Simulation summary

With HISS, we obtain for Zn on the Cu site (ZnCu) in orthorhombic copper germanium selenide [Imm2, orthorhombic] (10% Zn) a density of states within about 0.4 eV of the Fermi level of 0.088 states/eV per atom.
With HSE06, we obtain for Sb on the Mg site (Sb_Mg) in MgVO3 [Cmcm, orthorhombic] (12.5% Sb) a computed gap between filled and empty levels of 1.399 eV, a net spin moment of the cell of 9 μB and a largest spin moment on one atom of 1.441 μB.
Calculations on the (110) surface of ZrPbO4 [I41/a] (3.7 Å film) with WC yield an ionization energy of 6.5 eV.
With rSCAN, we obtain for Ti2Ru4SnGe [P4/mmm, tetragonal] (remark: doubtful: it includes the strain energy of another functional's geometry) an energy of mixing from TiRu2Ge and TiRu2Sn in the Fm-3m structure of 15.18 meV/atom.
Calculations on Ta2Re5 [C2/m, monoclinic] with PET-OMAD-S (machine-learned potential) yield a volume of 15 Å³/atom.
With WC, we obtain for BaAu2InSn [P4/nmm, tetragonal] (remark: doubtful: it includes the strain energy of another functional's geometry) an energy of formation of -0.6 eV/atom.
When Cu2MnSiS4 (Pmn21) is measured, the ordered moment is 4.1 μB (for Mn, give or take 0.1, at 2 K, by neutron diffraction, on a powder). Calculations on Cu2MnSiS4 [I-42m] with vdW-DF2 yield a largest spin moment on one atom of 4.134 μB.
In the lab, Ba (Im-3m) shows a volume of 63.44 Å³/atom (300 K, diffraction). Calculations on hcp barium with PBEsol yield a volume of 58 Å³/atom.
Calculations on the (100) surface of Ti5InBi2 [I4/mcm] (10.6 Å film) with r2SCAN yield a work function of 4.2 eV.
With LDA, we obtain for Au substituting for Rh in TiTaNbRh [P4mm] (25% Au) a density of states within about 0.4 eV of the Fermi level of 0.867 states/eV per atom.
Calculations on SiSn [Pnnm, orthorhombic] with LAK (remark: doubtful: it includes the strain energy of another functional's geometry) yield an energy of formation of 0.2 eV/atom.
With SevenNet-l3i5 (machine-learned potential), we obtain for P on the Sb site (PSb) in a sheet of SbBO3 (1 in 6) a substitution energy of -0.3 eV.
With AM05, we obtain for the (100) surface of Nb3Al2 [P4/mbm] (13.9 Å film) a density of states within about 0.2 eV of the Fermi level of 0.683 states/eV per atom.
With r2SCAN, we obtain for a (10-10)-oriented surface of Ti2TaC2N [P-3m1, trigonal] (5.3 Å film) a work function of 4.1 eV.
Calculations on a (010)-oriented surface of HfZr3N2 [Amm2, orthorhombic] (3.8 Å film) with LDA yield a work function of 3.1 eV.
Calculations on La on the Y site (LaY) (8-fold site) in Y3Pd2Ga [P4/mmm, tetragonal] (1 in 12) with PBEsol yield a density of states within about 0.4 eV of the Fermi level of 0.639 states/eV per atom.